{"compound": "ferroelectric LiNbO3", "system": "-1.2% [0001] uniaxial strain", "method": "PET-MAD-S 1.6+D3(BJ) (machine-learned potential)", "elastic strain energy [meV/atom]": 0.912, "uniaxial stress σ (positive in tension) [GPa]": -2.361}
{"compound": "fcc Pd", "method": "DFT (PBE)", "DOS within ~0.2 eV of EF [states/eV per atom]": 2.109, "average vF [10⁵ m/s]": 2.957, "shear modulus (VRH average) [GPa]": 41.86, "VRH Young's modulus [GPa]": 116.2, "elastic stiffness constant C11 [GPa]": 200.3, "elastic stiffness constant C12 [GPa]": 159.5, "observed": "shear modulus = 44 GPa (ultrasonic pulse-echo overlap), Young's modulus = 124 GPa (in tension), C11 = 234.1 GPa (fcc, 0 K), C12 = 173 GPa (single crystal, 298 K)"}